Relaxed structures from a DFT study of Sc on Si's site in GeSi (F-43m)

They can include metastable forms and reference structures, such as a clean host or a free molecule. Learned potentials proposed many of the starting structures, and made any amorphous part.

A periodic cell (Ge64ScSi63, charge +1), relaxed in r2SCAN:
128
Lattice="-11.0936 0 11.0936 0 11.0936 11.0936 -11.0936 11.0936 0" pbc="T T T"
Ge -5.56 2.791 2.771
Ge -8.325 5.58 2.768
Ge -11.087 8.373 2.767
Ge -0.352 2.948 3.126
Si -6.943 6.974 4.15
Si -9.683 9.785 4.111
Si -4.177 4.18 4.155
Si -12.592 12.382 4.274
Ge -8.322 2.791 5.533
Ge -11.092 5.57 5.534
Ge -5.556 5.587 5.536
Ge -13.866 8.327 5.546
Ge -8.325 8.382 5.515
Ge -2.815 2.815 5.59
Ge -11.075 11.075 5.584
Ge -8.303 13.862 5.561
Si -6.937 4.18 6.915
Si -9.712 6.984 6.896
Si -4.161 6.955 6.932
Si -6.933 9.733 6.926
Si -15.254 12.465 6.934
Si -9.71 12.5 6.947
Si -12.48 9.697 6.952
Si -12.476 15.274 6.953
Ge -5.504 2.815 8.278
Ge -8.306 5.615 8.274
Ge -2.765 5.59 8.329
Ge -16.641 8.327 8.322
Ge -11.09 8.314 8.335
Ge -5.541 8.353 8.315
Ge -13.859 11.099 8.327
Ge -8.319 11.107 8.324
Ge -11.091 13.884 8.335
Si -9.692 4.182 9.648
Si -17.913 12.382 9.595
Si -12.473 6.911 9.712
Si -6.929 6.962 9.702
Si -15.234 9.697 9.707
Si -9.706 9.717 9.706
Si -4.151 9.732 9.704
Si -12.475 12.491 9.712
Si -6.935 12.498 9.71
Si -15.235 15.274 9.711
Si -9.707 15.28 9.715
Si -12.469 18.065 9.717
Ge -7.966 2.95 10.74
Ge -11.07 5.529 11.116
Ge -16.653 5.57 11.095
Ge -5.502 5.613 11.08
Ge -13.85 8.313 11.096
Ge -8.32 8.336 11.095
Ge -19.42 8.373 11.099
Ge -2.739 8.382 11.098
Ge -16.602 11.075 11.112
Ge -11.089 11.099 11.097
Ge -5.548 11.105 11.091
Ge -13.852 13.884 11.096
Ge -8.323 13.884 11.096
Ge -2.787 13.864 11.078
Ge -11.088 16.671 11.099
Ge -22.094 11.248 11.188
Si -12.537 4.18 12.492
Si -9.706 6.945 12.48
Si -15.289 6.983 12.475
Si -12.481 9.718 12.48
Si -6.932 9.719 12.48
Si -18.075 9.784 12.503
Si -15.24 12.499 12.477
Si -9.707 12.495 12.48
Si -4.174 12.499 12.482
Sc -20.805 13.25 12.475
Si -17.969 15.271 12.47
Si -12.472 15.28 12.48
Si -6.943 15.279 12.481
Si -15.218 18.078 12.484
Si -9.707 18.069 12.479
Si -12.434 20.878 12.46
Ge -8.344 5.527 13.845
Ge -19.511 11.252 13.768
Ge -13.91 5.614 13.881
Ge -11.092 8.336 13.866
Ge -5.562 8.313 13.865
Ge -16.671 8.381 13.861
Ge -13.863 11.107 13.868
Ge -8.323 11.101 13.864
Ge -2.812 11.077 13.851
Ge -16.625 13.863 13.884
Ge -11.091 13.883 13.864
Ge -13.854 16.667 13.866
Si -18.04 12.462 15.239
Si -6.939 12.492 15.248
Si -15.243 15.277 15.248
Si -9.705 15.279 15.243
Si -18.035 18.005 15.245
Si -12.467 18.063 15.242
Si -12.484 6.962 15.258
Si -15.26 9.733 15.254
Si -9.706 9.718 15.255
Si -12.477 12.498 15.251
Si -20.813 15.272 15.313
Si -15.274 20.79 15.255
Ge -8.322 8.313 16.626
Ge -13.872 8.353 16.645
Ge -16.638 11.125 16.643
Ge -11.096 11.105 16.637
Ge -5.555 11.1 16.633
Ge -13.863 13.884 16.637
Ge -16.638 16.643 16.642
Ge -11.107 5.613 16.686
Si -12.482 9.733 18.035
Si -15.255 12.504 18.025
Si -9.705 12.499 18.012
Si -18.033 15.277 18.037
Si -12.474 15.275 18.017
Si -15.254 18.039 18.026
Si -18.025 20.791 18.008
Si -20.797 18.078 18.063
Ge -11.088 8.383 19.448
Ge -13.87 11.129 19.41
Ge -8.336 11.078 19.376
Ge -16.644 13.883 19.416
Ge -11.108 13.864 19.4
Ge -13.871 16.642 19.41
Ge -19.415 16.667 19.426
Si -12.467 12.464 20.813
Si -15.264 15.275 20.805
Si -18.039 18.063 20.813
Si -20.821 20.878 20.847

A periodic cell (Ge64ScSi63, atomic moments summing to 0.6 μB), relaxed in r2SCAN:
128
Lattice="-11.0936 0 11.0936 0 11.0936 11.0936 -11.0936 11.0936 0" pbc="T T T"
Ge -11.095 8.339 2.77
Ge -0.238 2.944 3.034
Si -9.69 9.74 4.129
Si -4.172 4.168 4.153
Si -6.943 6.949 4.151
Si -12.549 12.436 4.225
Ge -5.556 5.562 5.538
Ge -8.332 8.347 5.522
Ge -8.314 13.856 5.545
Ge -2.806 2.784 5.572
Ge -11.086 11.079 5.555
Si -6.941 4.168 6.922
Si -4.165 6.943 6.929
Si -9.714 6.965 6.902
Si -12.481 9.701 6.938
Si -6.94 9.719 6.921
Si -15.256 12.47 6.93
Si -9.713 12.486 6.932
Si -12.481 15.259 6.938
Ge -5.522 2.784 8.287
Ge -8.323 5.595 8.276
Ge -2.775 5.559 8.319
Ge -11.097 8.313 8.324
Ge -5.554 8.333 8.312
Ge -13.865 11.091 8.321
Ge -8.324 11.097 8.316
Ge -11.096 13.869 8.323
Si -17.962 12.435 9.637
Si -9.695 4.19 9.655
Si -12.477 6.918 9.71
Si -6.937 6.945 9.703
Si -15.248 9.701 9.705
Si -9.71 9.71 9.702
Si -4.162 9.715 9.7
Si -12.481 12.482 9.707
Si -6.937 12.486 9.703
Si -15.25 15.259 9.706
Si -9.71 15.261 9.706
Si -12.481 18.039 9.706
Ge -8.053 2.952 10.848
Ge -11.084 5.532 11.104
Ge -5.513 5.591 11.088
Ge -19.417 8.34 11.091
Ge -13.863 8.313 11.091
Ge -8.325 8.326 11.094
Ge -2.773 8.332 11.093
Ge -16.632 11.078 11.101
Ge -11.094 11.091 11.093
Ge -5.549 11.097 11.088
Ge -13.865 13.869 11.092
Ge -8.324 13.87 11.091
Ge -2.771 13.852 11.085
Ge -11.096 16.648 11.091
Ge -5.552 16.644 11.09
Ge -11.1 22.165 11.09
Sc -20.871 12.906 12.401
Si -12.529 4.188 12.493
Si -9.71 6.936 12.478
Si -15.284 6.964 12.474
Si -18.056 9.739 12.496
Si -12.485 9.71 12.478
Si -6.933 9.711 12.477
Si -15.255 12.486 12.474
Si -9.709 12.484 12.478
Si -4.166 12.485 12.479
Si -17.973 15.292 12.478
Si -12.481 15.262 12.477
Si -6.94 15.261 12.478
Si -9.712 18.043 12.474
Si -15.238 18.05 12.481
Si -12.482 20.806 12.46
Ge -19.469 11.148 13.81
Ge -8.333 5.538 13.856
Ge -13.909 5.593 13.865
Ge -16.664 8.346 13.856
Ge -11.094 8.326 13.863
Ge -5.554 8.316 13.866
Ge -13.871 11.097 13.863
Ge -8.325 11.091 13.863
Ge -2.788 11.08 13.853
Ge -16.642 13.856 13.874
Ge -11.096 13.87 13.864
Ge -5.555 13.868 13.863
Ge -13.866 16.646 13.866
Ge -8.327 16.65 13.86
Si -15.266 9.719 15.247
Si -18.047 12.451 15.233
Si -6.939 12.482 15.248
Si -15.255 15.258 15.249
Si -9.709 15.262 15.247
Si -18.033 18.017 15.248
Si -12.476 18.037 15.246
Si -12.485 6.945 15.25
Si -9.71 9.711 15.255
Si -12.484 12.485 15.25
Si -20.806 15.291 15.308
Si -15.262 20.796 15.251
Ge -13.876 8.333 16.633
Ge -8.321 8.317 16.634
Ge -16.648 11.111 16.632
Ge -11.099 11.097 16.638
Ge -5.553 11.091 16.634
Ge -13.869 13.871 16.639
Ge -8.325 13.869 16.632
Ge -16.642 16.639 16.639
Ge -11.098 16.644 16.635
Ge -13.868 19.411 16.638
Ge -11.099 5.591 16.674
Si -12.488 9.714 18.025
Si -15.266 12.486 18.015
Si -9.708 12.485 18.021
Si -18.033 15.257 18.025
Si -12.477 15.255 18.027
Si -15.255 18.028 18.026
Si -20.8 18.05 18.043
Si -18.029 20.796 18.02
Ge -11.094 8.332 19.414
Ge -13.887 11.106 19.394
Ge -8.335 11.079 19.399
Ge -16.642 13.871 19.412
Ge -11.102 13.851 19.416
Ge -19.415 16.646 19.415
Ge -13.868 16.635 19.413
Ge -16.643 19.412 19.413
Si -12.487 12.439 20.794
Si -15.254 15.254 20.804
Si -18.035 18.037 20.804
Si -20.823 20.806 20.8

A periodic cell (Ge64ScSi63, charge -1), relaxed in r2SCAN:
128
Lattice="-11.0936 0 11.0936 0 11.0936 11.0936 -11.0936 11.0936 0" pbc="T T T"
Ge -5.545 2.777 2.775
Ge -8.322 5.55 2.773
Ge -11.096 8.331 2.774
Ge -8.241 11.015 2.85
Ge -13.858 11.098 2.775
Ge -0.122 2.894 2.901
Si -4.159 4.166 4.161
Si -6.936 6.94 4.159
Si -9.69 9.694 4.176
Si -12.514 12.505 4.193
Ge -8.319 2.776 5.549
Ge -5.551 5.55 5.544
Ge -11.096 5.551 5.55
Ge -13.866 8.323 5.545
Ge -11.097 11.098 5.537
Ge -2.797 2.773 5.569
Ge -8.328 8.316 5.556
Ge -16.638 11.094 5.551
Si -6.933 4.165 6.935
Si -9.707 6.943 6.925
Si -4.159 6.934 6.931
Si -12.479 9.713 6.933
Si -6.935 9.71 6.93
Si -15.257 12.487 6.934
Si -9.71 12.483 6.926
Si -12.482 15.259 6.931
Ge -8.321 0.006 8.329
Ge -11.087 2.772 8.333
Ge -5.527 2.774 8.301
Ge -13.864 5.546 8.322
Ge -2.772 5.55 8.322
Ge -8.327 5.576 8.295
Ge -16.641 8.324 8.319
Ge -11.095 8.321 8.318
Ge -5.546 8.326 8.316
Ge -13.873 11.097 8.316
Ge -8.324 11.097 8.317
Ge -11.095 13.869 8.316
Si -9.68 4.192 9.677
Si -12.475 6.931 9.711
Si -6.93 6.937 9.701
Si -15.256 9.712 9.71
Si -9.706 9.707 9.707
Si -4.158 9.708 9.705
Si -17.995 12.503 9.674
Si -12.483 12.482 9.703
Si -6.932 12.48 9.706
Si -15.255 15.259 9.706
Si -9.709 15.258 9.703
Si -12.48 18.032 9.708
Ge -8.195 2.889 10.974
Ge -0.092 10.992 11
Ge -13.855 2.773 11.099
Ge -11.091 5.537 11.097
Ge -16.639 5.55 11.091
Ge -5.527 5.573 11.097
Ge -19.414 8.33 11.094
Ge -13.869 8.321 11.091
Ge -8.319 8.318 11.093
Ge -16.648 11.101 11.093
Ge -11.095 11.097 11.092
Ge -5.543 11.096 11.095
Ge -13.87 13.868 11.092
Ge -8.32 13.872 11.091
Ge -11.093 16.644 11.096
Ge -13.881 19.404 11.1
Si -12.511 4.193 12.507
Si -15.263 6.945 12.479
Si -9.71 6.932 12.48
Si -18.009 9.694 12.495
Si -12.48 9.706 12.48
Si -6.931 9.706 12.479
Sc -20.817 12.535 12.468
Si -15.258 12.484 12.48
Si -9.705 12.483 12.479
Si -4.155 12.483 12.483
Si -17.998 15.288 12.457
Si -12.485 15.257 12.479
Si -6.932 15.257 12.481
Si -15.251 18.034 12.476
Si -9.708 18.035 12.481
Si -12.503 20.78 12.463
Ge -8.324 5.54 13.864
Ge -13.895 5.577 13.859
Ge -16.634 8.314 13.859
Ge -11.096 8.319 13.871
Ge -13.867 11.097 13.865
Ge -8.318 11.096 13.867
Ge -16.651 13.871 13.862
Ge -11.094 13.871 13.865
Ge -13.872 16.646 13.867
Ge -16.638 19.413 13.868
Si -15.256 15.251 15.25
Si -18.03 18.024 15.25
Si -12.488 6.936 15.257
Si -15.26 9.712 15.25
Si -9.705 9.707 15.254
Si -18.01 12.466 15.269
Si -12.48 12.484 15.254
Si -6.931 12.482 15.256
Si -20.824 15.288 15.285
Si -9.707 15.256 15.256
Si -12.478 18.028 15.25
Si -15.253 20.805 15.25
Ge -13.871 8.33 16.639
Ge -11.094 11.095 16.641
Ge -19.417 13.871 16.631
Ge -13.868 13.871 16.643
Ge -16.64 16.642 16.64
Ge -19.413 19.412 16.642
Ge -11.09 5.574 16.662
Ge -16.63 11.103 16.652
Si -12.482 9.709 18.03
Si -15.259 12.484 18.023
Si -9.706 12.482 18.029
Si -12.474 15.249 18.032
Si -18.03 15.253 18.025
Si -20.803 18.034 18.031
Si -15.252 18.029 18.028
Si -18.032 20.806 18.029
Ge -13.888 11.105 19.395
Ge -16.64 13.871 19.414
Ge -19.413 16.646 19.411
Ge -22.182 19.403 19.4
Si -12.502 12.46 20.778
Si -15.249 15.251 20.805
Si -18.029 18.031 20.802
Si -20.817 20.778 20.776

A periodic cell (Ge64ScSi63, charge +1), relaxed in r2SCAN:
128
Lattice="-11.0936 0 11.0936 0 11.0936 11.0936 -11.0936 11.0936 0" pbc="T T T"
Ge -5.559 2.793 2.77
Ge -8.324 5.581 2.768
Ge -11.085 8.375 2.764
Ge -0.344 2.958 3.118
Si -9.68 9.773 4.122
Si -4.173 4.175 4.159
Si -6.939 6.969 4.153
Si -12.589 12.391 4.27
Ge -8.323 2.792 5.533
Ge -11.092 5.574 5.533
Ge -5.551 5.583 5.538
Ge -13.867 8.327 5.547
Ge -8.32 8.371 5.527
Ge -2.813 2.807 5.588
Ge -11.076 11.078 5.579
Ge -8.305 13.866 5.561
Si -6.934 4.175 6.918
Si -9.712 6.975 6.905
Si -4.161 6.955 6.934
Si -12.48 9.697 6.95
Si -6.932 9.735 6.928
Si -15.251 12.461 6.932
Si -9.71 12.498 6.946
Si -12.479 15.269 6.947
Ge -5.496 2.81 8.271
Ge -8.301 5.605 8.282
Ge -2.765 5.584 8.325
Ge -16.639 8.327 8.319
Ge -11.091 8.316 8.336
Ge -5.542 8.354 8.315
Ge -13.857 11.1 8.327
Ge -8.32 11.109 8.326
Ge -11.09 13.887 8.332
Si -17.914 12.397 9.595
Si -9.708 4.185 9.655
Si -12.482 6.915 9.708
Si -6.931 6.964 9.704
Si -15.237 9.699 9.704
Si -9.71 9.72 9.708
Si -4.154 9.735 9.705
Si -12.476 12.493 9.71
Si -6.938 12.498 9.712
Si -15.238 15.269 9.707
Si -9.707 15.28 9.713
Si -12.472 18.063 9.714
Ge -7.97 2.969 10.741
Ge -11.08 5.544 11.113
Ge -16.651 5.573 11.094
Ge -5.51 5.604 11.075
Ge -13.853 8.319 11.096
Ge -8.32 8.341 11.094
Ge -19.42 8.373 11.1
Ge -2.753 8.371 11.095
Ge -16.607 11.081 11.108
Ge -11.091 11.108 11.097
Ge -5.552 11.109 11.092
Ge -13.854 13.886 11.097
Ge -8.323 13.889 11.095
Ge -2.788 13.866 11.079
Ge -11.089 16.672 11.097
Ge -11.025 0.136 11.16
Si -12.538 4.185 12.488
Si -15.284 6.978 12.477
Si -9.709 6.952 12.481
Si -12.48 9.72 12.478
Si -6.934 9.721 12.483
Si -18.067 9.774 12.505
Si -15.241 12.497 12.477
Si -9.707 12.499 12.48
Si -4.173 12.498 12.483
Sc -20.801 13.187 12.477
Si -17.976 15.277 12.48
Si -12.473 15.28 12.479
Si -6.941 15.28 12.482
Si -15.226 18.069 12.484
Si -9.707 18.066 12.479
Si -12.442 20.867 12.455
Ge -19.48 11.233 13.798
Ge -8.341 5.543 13.851
Ge -13.907 5.609 13.883
Ge -11.094 8.341 13.869
Ge -5.562 8.318 13.865
Ge -16.661 8.374 13.864
Ge -13.861 11.108 13.868
Ge -8.323 11.109 13.864
Ge -2.806 11.08 13.851
Ge -16.622 13.867 13.883
Ge -11.091 13.889 13.864
Ge -13.853 16.671 13.865
Si -18.032 12.473 15.247
Si -12.476 12.499 15.249
Si -15.239 15.278 15.247
Si -9.704 15.28 15.245
Si -12.466 18.065 15.241
Si -12.484 6.963 15.258
Si -15.259 9.735 15.256
Si -9.704 9.722 15.253
Si -6.936 12.494 15.25
Si -20.808 15.277 15.311
Si -18.03 18.01 15.253
Si -15.269 20.791 15.255
Ge -8.323 8.321 16.628
Ge -13.871 8.353 16.645
Ge -16.633 11.126 16.647
Ge -11.096 11.109 16.635
Ge -5.553 11.1 16.631
Ge -13.863 13.885 16.634
Ge -16.638 16.64 16.643
Ge -11.109 5.609 16.68
Si -12.483 9.735 18.034
Si -15.254 12.51 18.027
Si -9.704 12.497 18.014
Si -18.035 15.276 18.04
Si -12.475 15.274 18.013
Si -15.254 18.034 18.026
Si -18.023 20.793 18.012
Si -20.798 18.074 18.058
Ge -11.09 8.376 19.437
Ge -13.873 11.129 19.406
Ge -8.334 11.081 19.381
Ge -16.646 13.885 19.418
Ge -11.109 13.866 19.396
Ge -13.872 16.638 19.409
Ge -19.414 16.671 19.426
Si -12.473 12.474 20.807
Si -15.266 15.273 20.807
Si -18.038 18.063 20.813
Si -20.823 20.868 20.841

A periodic cell (Ge64ScSi63, atomic moments summing to 0.6 μB), relaxed in r2SCAN:
128
Lattice="-11.0936 0 11.0936 0 11.0936 11.0936 -11.0936 11.0936 0" pbc="T T T"
Ge -11.097 8.342 2.766
Ge -8.291 11.072 2.804
Ge -0.165 2.9 2.925
Si -4.169 4.168 4.155
Si -6.945 6.947 4.151
Si -9.697 9.713 4.157
Si -12.529 12.475 4.2
Ge -5.557 5.56 5.537
Ge -13.869 8.324 5.543
Ge -8.331 8.329 5.545
Ge -11.094 11.096 5.543
Ge -2.801 2.781 5.562
Si -6.942 4.165 6.926
Si -4.168 6.939 6.929
Si -9.72 6.952 6.915
Si -12.482 9.711 6.931
Si -6.939 9.716 6.927
Si -15.255 12.475 6.928
Si -9.713 12.485 6.929
Si -12.486 15.258 6.932
Ge -5.523 2.783 8.287
Ge -13.871 5.551 8.319
Ge -8.321 5.588 8.286
Ge -2.775 5.559 8.317
Ge -16.644 8.324 8.319
Ge -11.099 8.325 8.32
Ge -5.552 8.333 8.315
Ge -13.868 11.096 8.319
Ge -8.326 11.1 8.316
Ge -11.095 13.875 8.318
Si -17.981 12.456 9.648
Si -9.726 4.207 9.658
Si -12.483 6.934 9.707
Si -6.938 6.943 9.706
Si -15.256 9.711 9.706
Si -9.711 9.713 9.704
Si -4.165 9.717 9.704
Si -12.484 12.487 9.702
Si -6.938 12.484 9.704
Si -15.254 15.257 9.705
Si -9.711 15.262 9.705
Si -12.482 18.038 9.707
Ge -8.081 2.995 10.842
Ge -0.052 11.054 11.047
Ge -13.869 2.776 11.091
Ge -11.103 5.551 11.106
Ge -5.522 5.581 11.088
Ge -19.421 8.341 11.092
Ge -13.87 8.325 11.091
Ge -8.325 8.329 11.092
Ge -2.784 8.326 11.091
Ge -16.642 11.091 11.1
Ge -11.099 11.1 11.09
Ge -5.553 11.1 11.093
Ge -13.867 13.872 11.093
Ge -8.325 13.873 11.09
Ge -11.095 16.652 11.092
Sc -20.766 12.716 12.417
Si -12.528 4.194 12.498
Si -9.713 6.942 12.478
Si -15.274 6.953 12.474
Si -18.033 9.711 12.498
Si -12.484 9.712 12.477
Si -6.937 9.711 12.48
Si -15.256 12.486 12.477
Si -9.711 12.485 12.476
Si -4.164 12.485 12.478
Si -17.99 15.296 12.49
Si -12.481 15.262 12.476
Si -6.939 15.262 12.476
Si -15.244 18.043 12.484
Si -9.712 18.043 12.476
Si -12.494 20.801 12.462
Ge -8.341 5.549 13.867
Ge -13.902 5.588 13.863
Ge -16.642 8.329 13.857
Ge -11.1 8.328 13.867
Ge -5.553 8.322 13.866
Ge -13.87 11.099 13.864
Ge -8.323 11.101 13.865
Ge -2.78 11.094 13.86
Ge -16.643 13.862 13.873
Ge -11.096 13.873 13.863
Ge -5.553 13.874 13.861
Ge -13.866 16.648 13.866
Ge -8.328 16.65 13.859
Si -15.257 15.26 15.249
Si -9.711 15.262 15.248
Si -18.036 18.026 15.248
Si -12.478 18.039 15.245
Si -15.258 20.801 15.249
Si -12.488 6.941 15.254
Si -15.263 9.716 15.251
Si -9.708 9.71 15.25
Si -18.026 12.462 15.262
Si -12.484 12.486 15.25
Si -6.935 12.485 15.251
Si -20.826 15.282 15.289
Ge -13.872 8.333 16.637
Ge -8.325 8.322 16.638
Ge -16.633 11.108 16.649
Ge -11.097 11.098 16.634
Ge -5.551 11.094 16.636
Ge -19.418 13.868 16.634
Ge -13.872 13.874 16.637
Ge -8.326 13.872 16.632
Ge -16.646 16.645 16.637
Ge -11.101 16.647 16.634
Ge -11.098 5.581 16.665
Si -12.487 9.718 18.026
Si -15.261 12.49 18.024
Si -9.711 12.485 18.021
Si -18.036 15.258 18.023
Si -12.485 15.258 18.023
Si -20.804 18.042 18.038
Si -15.257 18.031 18.024
Si -18.03 20.8 18.022
Ge -11.096 8.326 19.402
Ge -13.886 11.109 19.397
Ge -8.337 11.086 19.402
Ge -16.647 13.876 19.411
Ge -11.106 13.861 19.407
Ge -19.416 16.649 19.414
Si -12.499 12.464 20.79
Si -15.257 15.257 20.8
Si -18.037 18.038 20.803
Si -20.828 20.798 20.793
Ge -16.646 16.648 22.182

A periodic cell (Ge27ScSi26, charge -1), relaxed in r2SCAN with forces of up to 0.26 eV/Å left:
54
Lattice="-8.3202 0 8.3202 0 8.3202 8.3202 -8.3202 8.3202 0" pbc="T T T"
Ge -2.754 2.746 0.07
Ge -5.524 5.537 0.064
Ge -8.188 8.262 0.205
Ge -5.554 2.78 2.834
Ge -2.885 5.666 2.823
Ge -11.08 8.306 2.85
Ge -8.327 5.536 2.865
Ge -8.298 11.051 2.947
Si -6.923 7.057 4.098
Si -4.181 4.201 4.209
Si -9.733 9.723 4.263
Ge -5.572 5.664 5.502
Ge -2.877 8.367 5.507
Ge -8.316 2.745 5.635
Ge -11.096 5.508 5.614
Ge -13.858 8.305 5.631
Ge -8.327 8.294 5.602
Ge -11.11 11.124 5.602
Ge -5.547 11.07 5.577
Ge -8.335 13.906 5.613
Si -6.806 4.211 6.932
Si -9.713 6.912 6.996
Si -4.172 6.964 6.966
Si -12.447 9.721 6.981
Si -6.951 9.716 6.98
Si -9.716 12.511 6.993
Ge -8.317 5.535 8.389
Ge -11.105 8.293 8.386
Ge -5.558 8.33 8.375
Ge -13.764 11.048 8.418
Ge -8.333 11.099 8.377
Ge -11.097 13.908 8.371
Sc -7.991 2.537 8.722
Si -12.453 12.512 9.748
Si -6.926 6.934 9.78
Si -12.61 7.057 9.788
Si -9.729 9.717 9.76
Si -4.156 9.698 9.787
Si -6.944 12.494 9.766
Si -9.7 15.242 9.767
Si -9.781 4.216 9.896
Ge -14.219 8.608 10.808
Ge -8.33 8.33 11.149
Ge -11.132 11.072 11.165
Ge -13.869 13.847 11.162
Si -12.636 9.642 12.393
Si -9.736 6.965 12.537
Si -6.92 9.697 12.553
Si -9.71 12.441 12.55
Si -15.283 12.51 12.577
Si -12.479 15.243 12.55
Si -9.721 9.525 15.306
Si -12.482 12.441 15.317
Si -15.261 15.243 15.332

A periodic cell (Ge27ScSi26, charge -1), relaxed in r2SCAN with forces of up to 0.14 eV/Å left:
54
Lattice="-8.3202 0 8.3202 0 8.3202 8.3202 -8.3202 8.3202 0" pbc="T T T"
Sc -8.195 8.52 2.637
Ge -5.537 2.789 2.754
Ge -8.294 5.545 2.769
Si -4.166 4.207 4.138
Si -6.754 6.919 4.167
Si -9.792 9.817 4.246
Ge -13.816 8.322 5.521
Ge -8.287 2.773 5.564
Ge -2.842 2.841 5.607
Ge -5.556 5.479 5.624
Ge -8.297 8.309 5.556
Si -9.658 6.901 6.925
Si -4.149 6.96 6.901
Si -6.902 9.744 6.901
Si -9.68 12.521 6.922
Si -6.853 4.031 7.049
Si -12.503 9.74 6.968
Ge -11.048 2.787 8.297
Ge -8.283 5.497 8.32
Ge -2.837 5.5 8.293
Ge -13.828 5.597 8.279
Ge -11.046 8.321 8.263
Ge -5.538 8.329 8.304
Ge -16.438 8.504 8.331
Ge -8.297 11.111 8.304
Ge -13.984 10.808 8.531
Si -12.532 12.402 9.644
Si -9.73 15.21 9.567
Si -9.72 4.192 9.741
Si -6.917 6.93 9.693
Si -12.47 7.024 9.671
Si -9.691 9.723 9.683
Si -4.14 9.74 9.676
Si -6.896 12.524 9.669
Ge -13.907 8.622 10.756
Ge -8.276 2.803 11.044
Ge -11.12 5.615 11.065
Ge -8.295 8.335 11.071
Ge -2.791 8.316 11.077
Ge -11.073 11.115 11.072
Ge -13.851 13.832 11.06
Si -12.486 9.701 12.399
Si -9.703 6.968 12.462
Si -6.909 9.717 12.475
Si -15.28 12.511 12.473
Si -9.664 12.467 12.469
Si -12.467 15.228 12.453
Ge -11.099 8.359 13.826
Ge -13.84 11.114 13.809
Ge -11.059 13.854 13.843
Ge -8.3 5.602 13.86
Si -9.68 9.678 15.241
Si -12.462 12.484 15.235
Si -15.24 15.313 15.229

A periodic cell (Ge27ScSi26, charge -1), relaxed in r2SCAN with forces of up to 0.15 eV/Å left:
54
Lattice="-8.3202 0 8.3202 0 8.3202 8.3202 -8.3202 8.3202 0" pbc="T T T"
Ge -8.359 5.588 2.775
Ge -5.566 8.296 2.775
Ge -0.226 2.979 2.971
Si -6.941 6.973 4.149
Si -4.183 4.198 4.152
Si -9.777 9.734 4.199
Ge -5.593 5.591 5.516
Ge -8.342 8.345 5.542
Ge -2.821 2.787 5.563
Si -6.949 4.221 6.899
Si -9.737 6.967 6.93
Si -4.188 6.964 6.921
Si -12.508 9.741 6.928
Si -6.967 9.745 6.932
Si -9.736 12.52 6.926
Ge -5.462 2.92 8.214
Ge -13.893 5.583 8.312
Ge -8.342 5.573 8.314
Ge -2.78 5.598 8.328
Ge -11.13 8.345 8.323
Ge -0.057 8.298 8.305
Ge -5.574 8.35 8.312
Ge -8.353 11.132 8.319
Si -9.769 4.227 9.696
Si -12.519 6.974 9.721
Si -6.971 6.979 9.702
Si -9.746 9.749 9.701
Si -4.191 9.747 9.704
Si -6.968 12.531 9.702
Si -12.481 12.554 9.694
Si -9.743 15.294 9.695
Sc -15.349 9.956 9.751
Ge -11.144 5.599 11.063
Ge -5.588 5.579 11.079
Ge -8.361 8.357 11.091
Ge -2.81 8.35 11.09
Ge -11.147 11.114 11.092
Ge -5.581 11.135 11.084
Si -9.74 6.962 12.477
Si -12.528 9.689 12.463
Si -6.964 9.748 12.473
Si -9.743 12.506 12.474
Si -15.29 12.555 12.512
Si -12.521 15.287 12.477
Ge -13.901 11.109 13.847
Ge -8.331 5.606 13.892
Ge -11.13 8.361 13.852
Ge -5.588 8.352 13.867
Ge -8.355 11.115 13.873
Ge -11.129 13.894 13.861
Si -9.733 9.691 15.249
Si -12.515 12.502 15.246
Si -15.301 15.303 15.263
Ge -11.111 11.11 16.627

A periodic cell (Ge27ScSi26, charge +1), relaxed in r2SCAN with forces of up to 0.23 eV/Å left:
54
Lattice="-8.3202 0 8.3202 0 8.3202 8.3202 -8.3202 8.3202 0" pbc="T T T"
Ge -8.306 5.554 2.758
Ge -0.374 2.917 3.135
Si -4.182 4.162 4.118
Si -6.906 6.987 4.084
Si -9.802 9.531 4.244
Ge -2.773 2.813 5.527
Ge -5.531 5.611 5.48
Ge -0.002 5.595 5.594
Ge -8.282 8.255 5.583
Ge -5.519 11.043 5.553
Si -6.905 4.158 6.842
Si -12.375 9.537 6.814
Si -9.684 6.851 6.933
Si -4.129 6.931 6.909
Si -6.92 9.683 6.941
Si -9.678 12.466 6.948
Ge -5.182 2.901 7.941
Ge -8.28 5.482 8.333
Ge -2.709 5.598 8.303
Ge -11.038 8.256 8.33
Ge -5.529 8.285 8.309
Ge -8.294 11.074 8.323
Ge -2.776 11.057 8.296
Ge -16.5 8.467 8.441
Si -9.773 4.16 9.709
Si -6.919 6.903 9.694
Si -12.538 6.99 9.705
Si -9.679 9.683 9.695
Si -4.162 9.689 9.695
Sc -15.27 10.499 9.687
Si -12.405 12.447 9.68
Si -6.922 12.489 9.694
Si -9.637 15.301 9.677
Ge -13.985 8.454 10.958
Ge -13.897 13.775 11.045
Ge -11.146 5.611 11.083
Ge -2.82 8.242 11.053
Ge -8.31 8.28 11.082
Ge -11.064 11.044 11.099
Ge -5.554 11.074 11.067
Si -12.493 9.644 12.443
Si -12.494 15.154 12.446
Si -9.71 6.925 12.484
Si -6.925 9.682 12.453
Si -15.263 12.452 12.541
Si -9.68 12.467 12.456
Ge -5.565 8.243 13.803
Ge -8.319 11.053 13.841
Ge -11.074 8.343 13.858
Ge -11.084 13.814 13.853
Si -9.666 9.659 15.273
Si -12.482 12.467 15.253
Si -15.269 15.301 15.303
Ge -13.861 13.873 16.627
